Computed values

tetragonal PbTiO3 (space group P4mm), +0.75% shear strain between [001] and [100]
functional: LDA (VWN)
calculated Eg^dir: 2.725 eV

Hf₂Sn₃S₁₀ (space group P-3m1, no. 164)
functional: rVV10
bulk elastic modulus: 38 GPa

Cs₂ZrBr₆ (space group P-3m1, no. 164)
functional: PET-OMAD-S (machine-learned potential)
Hill shear modulus: 5.82 GPa
VRH-averaged elastic modulus E: 14.94 GPa
elastic constant C11: 27.42 GPa
elastic constant C12: 9.14 GPa
elastic constant C13: 4.01 GPa
elastic constant C33: 18.17 GPa

Ca2Cu2AsSb (space group P-6m2), -1.2% biaxial strain in the (10-10) plane
functional: optB86b-vdW
electronic density of states near the Fermi level (within about 0.2 eV): 0.184 states/eV per atom

TaVPt₆ (space group Cmmm, no. 65), (001) plane strained biaxially by +2.4%, remaining dimensions unchanged
functional: r2SCAN+D3(BJ)
electronic density of states near the Fermi level (within about 0.2 eV): 0.582 states/eV per atom
spin polarisation in the vicinity of the Fermi level: 30.41 %
maximum local spin moment: 1.615 μ_B
E_strain: 33.09 meV per atom
average in-plane normal stress (+ tensile, − compressive): 13.77 GPa

NbVO5 (space group P4/nmm)
functional: PBEsol
mean atomic volume: 13.3 A^3/atom

TaWNb₈ (space group P-1, no. 2)
functional: HSE06
mean atomic volume: 17.6 A^3/atom

BaMg2AgZn (space group I4mm)
functional: r2SCAN
remark: without LO-TO splitting
ω_max(Γ): 219 cm^-1

TiSi5C6 (space group P3m1)
functional: LDA
mean atomic volume: 10.6 A^3/atom

monoclinic HfO2 (space group P21/c), at 2 GPa
functional: PBEsol
calculated Eg^dir: 4.075 eV
lab value: HfO2 (monoclinic, P21/c) at ambient pressure: smallest direct gap = 5.61 eV (powder, 300 K, diffuse reflectance)

Hf3GaN2 (space group Immm)
functional: PET-OMAD-S (machine-learned potential)
remark: without LO-TO splitting
ω_max(Γ): 521 cm^-1

Pd₇Te (space group Fm-3m, no. 225)
functional: PET-MAD-S 1.6 (machine-learned potential)
Hill shear modulus: 29.94 GPa
VRH-averaged elastic modulus E: 84.46 GPa
elastic constant C11: 178.1 GPa
elastic constant C12: 147.2 GPa
elastic constant C44: 46.48 GPa
VRH Poisson's ratio: 0.411

RhPdZnAl (space group P4mm, no. 99), at the lattice parameters of RhPdZnGa
functional: r2SCAN+D3(BJ)-ATM
electronic density of states near the Fermi level (within about 0.2 eV): 0.280 states/eV per atom
average band velocity magnitude at EF: 6.417 10⁵ m/s
directionally averaged bare plasma frequency: 5.464 eV
in-plane Drude plasma frequency: 5.853 eV
Drude plasma energy ħω_p along the c axis: 4.589 eV
orientation-averaged ρλ product: 13.98 10⁻¹⁶ Ω m²

Be₄CdTe₅ (space group I-4m2, no. 119)
functional: GFN1-xTB (tight binding)
mean atomic volume: 23.6 A^3/atom

AlB3N4 (space group P-4m2), at 3 GPa
functional: TASK
calculated bandgap energy: 4.50 eV

RbNaTiO3 (space group Cmcm)
functional: LDA
formation enthalpy: -2.72 eV/atom

MgAl₂TiO₆ (space group R3, no. 146), -3.6% strain applied along the [0001] axis
functional: rigid-ion Morse (force field)
min. optical phonon freq. at Γ (imag. as negative): 242.3 cm^-1

211 MAX phase Ta₂AlC, +1.2% biaxial strain parallel to (10-10)
functional: r2SCAN
length of lattice vector c: 14.10 Å
volumetric mass density: 11.51 g/cm³
average nearest-neighbor distance: 2.349 Å
shortest Ta–X distance (X in the first shell): 2.175 Å
longest center-to-vertex distance in the Ta coordination polyhedron: 2.188 Å
out-of-plane strain ε⊥ for the (10-10) orientation: -0.927 %
lab value: unstrained Ta2AlC (P63/mmc): a = 3.075, c = 13.83 Å, density = 11.82 g/cm³ (theoretical density from lattice parameters)

Li₆NO₅I (space group F-43m, no. 216)
functional: r2SCAN+D3(BJ)-ATM
calculated bandgap energy: 4.72 eV

Sn₅SiGe₂ (space group Cm, no. 8)
functional: PET-MAD-S 1.6 (machine-learned potential)
formation enthalpy: 0.08 eV/atom

MnCoSi2 (space group P4/mmm)
functional: HSE06
electronic density of states near the Fermi level (within about 0.4 eV): 0.160 states/eV per atom

SnGeSiO₆ (space group P312, no. 149)
functional: r2SCAN
static εr: 11.5

Y6Zn2AlIn3 (space group I4mm)
functional: HSE06
calculated bandgap energy: 0.00 eV

ZrCu2Ga (space group P4/mmm)
functional: PBEsol
Debye temperature from elastic constants: 326.8 K

Ga5N4As (space group Imm2), on the lattice of Al5N4As
functional: LDA
calculated bandgap energy: 0.00 eV

Lu3ScS3O4 (space group Amm2)
functional: MACE-MPA-0+D3(BJ) (machine-learned potential)
bulk elastic modulus: 105 GPa

NiAl₇ (space group Fm-3m, no. 225), at the lattice parameters of TiAl₇
functional: LDA
maximum local spin moment: 0.000 μ_B

BaSrAgZn (space group R3m, no. 160)
functional: HSE06
electronic density of states near the Fermi level (within about 0.2 eV): 0.694 states/eV per atom

NiB₄ (space group R-3m, no. 166), +1% biaxial strain parallel to (0001)
functional: r2SCAN
remark: without LO-TO splitting
ω_max(Γ): 960 cm^-1

Li₂CaSi (space group F-43m, no. 216)
functional: PET-OMat-S (machine-learned potential)
formation enthalpy: -0.25 eV/atom

W₆B₃C (space group Amm2, no. 38)
functional: rVV10
electronic density of states near the Fermi level (within about 0.2 eV): 0.525 states/eV per atom

Ag₂HgSnS₃Se (space group Cm, no. 8), +1% strain applied along the [010] axis
functional: PBEsol
remark: without LO-TO splitting
ω_max(Γ): 320 cm^-1